CsNdNb2O7 (Pmc21): theory against experiment

Volume. Calculations give 14.9 Å³/atom with HSEsol, 15.34 Å³/atom with r2SCAN and 15.09 Å³/atom with PBEsol. In the lab it is 15.13 Å³/atom (diffraction).

Static dielectric constant. Calculations give 23.1 with r2SCAN. Measurements give 55 (n=2 Dion-Jacobson layered perovskite, polar orthorhombic P21am, ceramic, 300 K, impedance spectroscopy).